B2PSb (R3m, #160), -3% uniaxial strain along [0001] / r2SCAN+D4 / me* 0.34 mₑ
ordered AlSb0.75As0.25 (R3m, #160) / PBE0 / calculated VBM–CBM gap 1.75 eV
C2TaVW (R3m, #160), on the lattice of HfVWC2 / GGA-PBEsol / mean distance to the closest neighbouring atom 2.131 Å / average distance from the Ta site to its 3 nearest neighbors 2.155 Å
AlC2Ti (R-3m, #166) / GGA-PBEsol / Debye temperature from elastic constants 758.9 K
NaSbZn (P4/nmm, #129), -1% biaxial strain in the (001) plane / GGA-PBEsol / average volume per atom 23.5 A^3/atom [measured: unstrained NaSbZn (P4/nmm): volume 24.61 Å³/atom (diffraction)]
NbGe3 (I4/mmm) / WC / DOS near EF (about ±0.2 eV) 0.758 states/eV per atom / mean Fermi speed 4.858 10⁵ m/s
cubic BaF2 (Fm-3m), +2.4% uniaxial strain along [001] / GGA-PBEsol / lowest zone-centre optic mode frequency (negative when imaginary) 178.3 cm⁻¹ / mean κ_lat (T = 300 K) 5.763 W/(m K) / in-plane (⊥ c) lattice thermal conductivity at 300 K 5.733 W/(m K) / κL,c(300 K) 5.822 W/(m K) / orientation-averaged phonon thermal conductivity at 300 K for isotopically pure material 5.775 W/(m K) [measured: unstrained BaF2 (cubic, Fm-3m): thermal conductivity 11.7 W/(m K) (286 K); unstrained BaF2 (fluorite, Fm-3m): thermal conductivity 0.11 W/(cm K) (single crystal, 323 K)]
Al2PAs (P3m1) / GGA-PBEsol / Hill-averaged shear modulus GH 40.91 GPa / aggregate Young's modulus Y (VRH) 104.7 GPa / c11 139.8 GPa / c12 55.61 GPa / c13 40.77 GPa
AgMgSb (F-43m, #216) / GGA-PBEsol / average volume per atom 22.6 A^3/atom [measured: AgMgSb (I-4c2): volume 22.27 Å³/atom (diffraction)]
ordered Cs0.5K0.5Cl (P4/mmm, #123) / GGA-PBEsol / Hill-averaged shear modulus GH 7.65 GPa / aggregate Young's modulus Y (VRH) 19.80 GPa / maximum zone-centre vibrational frequency of the computational cell 144.9 cm⁻¹ / alloy formation enthalpy from the Fm-3m parent compounds KCl and CsCl 37.55 meV/atom / ν_VRH 0.294 / polycrystalline P-wave velocity 3.088 km/s
Ge2MoSi2W (P4mm, #99) / GGA-PBEsol / electrical resistivity at 300 K 18.4 micro-ohm cm
rock-salt BrNa (Fm-3m, #225), +3% biaxial strain in the (111) plane / r²SCAN / E_strain 5.400 meV/atom / average of the two in-plane principal stresses (tension taken as positive) 1.053 GPa